First-principles data

When GaTe (C2/m) at ambient pressure is measured, the volume is 29.94 Å³/atom (diffraction). At the rev-vdW-DF2 level, hexagonal gallium monotelluride [No. 194] (2 GPa) shows a volume of 29 Å³/atom.